Task: estimate the PBE0 result for Au2CuBiO4 (P1).
Answer: calculated band-gap energy 1.6 eV

Task: estimate the GFN1-xTB (tight binding) result for In4NP2As (P3m1, trigonal).
Answer: volume per atom 24 A^3/atom

Task: estimate the r²SCAN+D4 result for Al4CO4 (Cmc21) (+0.5% uniaxial strain along [001]).
Answer: volume per atom 12 A^3/atom
Experiment gives unstrained Al4CO4 (Cmc21) a volume of 12.46 Å³/atom (diffraction).

Q: What does LDA give for Ni2SSe2 (R-3m, rhombohedral)?
A: The DOS within ~0.2 eV of E_F is 0.639 states/eV per atom.

Task: estimate the M11 result for arsenic monosulfide (AsS) (C2/c, monoclinic) (at a pressure of 3 GPa) (remark: doubtful: differences from other cells or methods may come from unequal k-meshes, smearings or other settings).
Answer: calculated minimum direct band gap 6.544 eV

Task: estimate the rVV10 result for C12H4F4Cl2Se2 (P-1, triclinic) (remark: doubtful: the cell isn't fully relaxed).
Answer: volume per atom 13 A^3/atom

Task: estimate the GGA-PBEsol result for Ni3Ir2Co5 (P3m1).
Answer: formation energy from the elements 0.1 eV per atom

Task: estimate the GGA-PBEsol result for Zn7Ru (Fm-3m, cubic) (+1% uniaxial strain parallel to [001]).
Answer: DOS within ~0.2 eV of E_F 0.480 states/eV per atom and uniaxial stress (tension positive) 1.185 GPa

Q: What does r²SCAN give for Cu2RbCsF6 (I422, tetragonal)?
A: The volume per atom is 15 A^3/atom.

Q: What does HSEsol give for Ba2FePbO6 (P4/mmm)?
A: The largest local magnetic moment (spin contribution) is 3.612 μB.

Task: estimate the HSE result for Cd3Se2S (Pm).
Answer: calculated minimum direct band gap 1.697 eV

Q: What does GGA-PBEsol give for RhTiP (Pnma, orthorhombic)?
A: The formation energy from the elements is -1.3 eV per atom.

Q: What does GGA-PBEsol give for Sn6S2SeTe3 (Pmmm)?
A: The volume per atom is 28 A^3/atom.

Task: estimate the HSE result for Ca2Cs2AsSb (P4mm, tetragonal).
Answer: calculated minimum direct band gap 2.412 eV

Q: What does GGA-PBEsol give for Y3Ga2SiGe (Cm)?
A: The calculated band-gap energy is 0.0 eV.

Task: estimate the LDA result for cadmium aluminate (CdAl2O4) (P2_1/m, monoclinic) (remark: doubtful).
Answer: m_h* (harmonic average over directions) 0.938 m_0